First-principles data

DFT (r2SCAN) predicts that MgRhIr2O8 in Immm has a mean atomic volume of 10.6 Å3/atom.
When GeS (Pnma) is measured, the volume is 20.54 Å³/atom (diffraction). rev-vdW-DF2 gives orthorhombic GeS in Pnma a mean atomic volume of 20.9 Å3/atom.
r2SCAN+rVV10 gives GaCuK2As2 in P42/m a mean atomic volume of 26.8 Å3/atom.
r2SCAN+rVV10 predicts that BiAsTe3 in Fdd2 has a mean atomic volume of 33.7 Å3/atom.
DFT (r2SCAN) gives Cu2SrGeSe4 in P3121 a mean atomic volume of 24.1 Å3/atom.
hybrid DFT (HSE06) gives ordered In0.5Al0.5I2 in I-4 a mean atomic volume of 51.5 Å3/atom.
DFT (r2SCAN) gives TaW30N48 in P-31m a mean atomic volume of 11.0 Å3/atom.
DFT (r2SCAN) predicts that Co12Cr2La2Si3 in R-3m has a mean atomic volume of 13.0 Å3/atom.
r2SCANh gives Ga23Sn6IrO48 in Cm a mean atomic volume of 11.5 Å3/atom.
DFT (r2SCAN) gives type-I clathrate Zn3Ba4Si20 a mean atomic volume of 21.0 Å3/atom.
DFT (r2SCAN) gives Mo8Ca8Ba15O48 in F-43m a mean atomic volume of 15.0 Å3/atom.
When Cu15Si4 (I-43d) is measured, the volume is 11.99 Å³/atom (diffraction). DFT (r2SCAN) predicts that Cu15Si4 in I-43d has a mean atomic volume of 11.7 Å3/atom.
DFT (r2SCAN) predicts that NiFe3Zr2 in P63/mmc has a mean atomic volume of 14.6 Å3/atom.
DFT (r2SCAN) predicts that Mg3Mo2O9 in Pnma has a mean atomic volume of 14.1 Å3/atom.
r2SCAN+rVV10 gives MoHg10LiSe4S8 in P1 a mean atomic volume of 26.1 Å3/atom.
r2SCAN+rVV10 gives SnBeP2 in Pna21 a mean atomic volume of 19.7 Å3/atom.